Calculated properties

When BaTiO3 (P4mm) is measured, the highest zone-centre phonon is 515 cm⁻¹ (single crystal, Raman). Calculations on tetragonal barium titanium oxide with r2SCAN (remark: without LO-TO splitting) yield a top zone-centre optical mode of 551 cm⁻¹. In experiments on MgO (rocksalt, Fm-3m), the highest zone-centre phonon is 396 cm⁻¹ (single crystal, 300 K, infrared spectroscopic ellipsometry). Calculations on magnesia [I4/m, No. 87] with PBEsol (remark: without LO-TO splitting) yield a top zone-centre optical mode of 661 cm⁻¹. With PBEsol, we obtain for ScIrGa2 [Cmcm, No. 63] (uniaxial [010] strain of -3%) (remark: without LO-TO splitting) a top zone-centre optical mode of 248 cm⁻¹. Calculations on RuCuAl2 [Cm, No. 8] with SevenNet-0 (machine-learned potential) (remark: doubtful: it relaxed to a cell whose proportions differ from the given one's by over 8%; without LO-TO splitting) yield a top zone-centre optical mode of 308 cm⁻¹. Calculations on Na2YBiSe4 [P2/m] with HSE06 (remark: without LO-TO splitting) yield a top zone-centre optical mode of 204 cm⁻¹. With PBEsol, we obtain for In2Al2N3As [Cmm2] (at 4.5 GPa) (remark: without LO-TO splitting) a top zone-centre optical mode of 634 cm⁻¹. Calculations on RbTlInNbTe4 [I222] (on the lattice of CsTlInNbTe4) with r2SCAN (remark: without LO-TO splitting) yield a top zone-centre optical mode of 267 cm⁻¹. With r2SCAN, we obtain for InSnP [F-43m] (remark: doubtful; without LO-TO splitting) a top zone-centre optical mode of 91 cm⁻¹. Calculations on MgZrZn [P4/nmm, No. 129] with HISS (remark: without LO-TO splitting) yield a top zone-centre optical mode of 238 cm⁻¹. Calculations on ordered HgSe0.6Te0.4 [R3m, No. 160] (lattice parameters set to Cd5Se3Te2 values) with PBEsol (remark: without LO-TO splitting) yield a top zone-centre optical mode of 174 cm⁻¹. Calculations on ZrNiCuAl [F-43m, No. 216] with WC (remark: without LO-TO splitting) yield a top zone-centre optical mode of 286 cm⁻¹. Calculations on InBr2Cl [P1, No. 1] with rVV10 (remark: without LO-TO splitting) yield a top zone-centre optical mode of 238 cm⁻¹. With HSE06, we obtain for NbZr2C [Cmcm, No. 63] (remark: without LO-TO splitting) a top zone-centre optical mode of 513 cm⁻¹. With HSE06, we obtain for Ag2POF5 [Imm2, No. 44] (remark: without LO-TO splitting) a top zone-centre optical mode of 952 cm⁻¹. With PET-OMat-S (machine-learned potential), we obtain for TiRuNiZn [Pmmm, No. 47] (remark: without LO-TO splitting) a top zone-centre optical mode of 265 cm⁻¹. Measurements on unstrained SiO2 (rutile (stishovite), P42/mnm) find a highest zone-centre phonon of 967 cm⁻¹ (Raman scattering). With PBEsol, we obtain for β-cristobalite silicon dioxide [I-42d, No. 122] (uniaxial [110] strain of -1%) (remark: without LO-TO splitting) a top zone-centre optical mode of 1106 cm⁻¹. Calculations on ZrHf2Ru [P4mm] with PBEsol (remark: without LO-TO splitting) yield a top zone-centre optical mode of 202 cm⁻¹. With PET-MAD-S 1.6 (machine-learned potential), we obtain for Ag2ZnSiO4 [Pc] (-0.5% uniaxial strain along [001]) (remark: without LO-TO splitting) a top zone-centre optical mode of 908 cm⁻¹. With r2SCAN, we obtain for AuCu3-type YTl3 [Pm-3m, No. 221] (remark: without LO-TO splitting) a top zone-centre optical mode of 125 cm⁻¹. With LDA, we obtain for K3SH [Pm-3m] (remark: without LO-TO splitting) a top zone-centre optical mode of 891 cm⁻¹. With PBEsol, we obtain for SiCO2Cl [C2/m, No. 12] (remark: without LO-TO splitting) a top zone-centre optical mode of 1666 cm⁻¹. Calculations on Rb3O4F [I4/mmm, No. 139] with HSEsol (remark: without LO-TO splitting) yield a top zone-centre optical mode of 1300 cm⁻¹. Calculations on CuHg2InTe4 [Cm, No. 8] ((010)-plane biaxial strain: +2.4%) with r2SCAN (remark: without LO-TO splitting) yield a top zone-centre optical mode of 161 cm⁻¹. Calculations on ordered In0.5Ga0.5S [R3m, No. 160] with PET-OMat-S+D3(BJ) (machine-learned potential) (remark: without LO-TO splitting) yield a top zone-centre optical mode of 330 cm⁻¹. Calculations on La2PtGe [Amm2, No. 38] with HISS (remark: without LO-TO splitting) yield a top zone-centre optical mode of 153 cm⁻¹. Calculations on ordered Mg0.25Cd0.25Zn0.5S [Cm, No. 8] ((001)-plane biaxial strain: +2.4%) with r2SCAN (remark: without LO-TO splitting) yield a top zone-centre optical mode of 341 cm⁻¹. With PBEsol, we obtain for In2GaSb3 [Imm2, No. 44] (remark: without LO-TO splitting) a top zone-centre optical mode of 204 cm⁻¹. Calculations on ordered HfSiSe0.5S0.5 [P4mm, No. 99] (lattice parameters set to Hf2Ge2SeS values) with r2SCAN (remark: without LO-TO splitting) yield a top zone-centre optical mode of 333 cm⁻¹. Measurements on unstrained ZnWO4 (wolframite, P2/c) find a highest zone-centre phonon of 906.9 cm⁻¹ (highest Raman-active mode (Ag); infrared modes not listed, Raman spectroscopy). With HSE06, we obtain for ZnWO4 [P2/c] (+2% uniaxial strain along [010], other dimensions held) (remark: without LO-TO splitting) a top zone-centre optical mode of 919 cm⁻¹. With MACE-MPA-0 (machine-learned potential), we obtain for BaSrMgSb2 [Cmc21, No. 36] (remark: without LO-TO splitting) a top zone-centre optical mode of 217 cm⁻¹. With PBEsol, we obtain for ordered Cd0.5Mg0.5Se [Pmc21, No. 26] (remark: without LO-TO splitting) a top zone-centre optical mode of 282 cm⁻¹. Calculations on Sr2IrH5 [I4mm, No. 107] with PET-OMAD-S (machine-learned potential) (remark: without LO-TO splitting) yield a top zone-centre optical mode of 1938 cm⁻¹.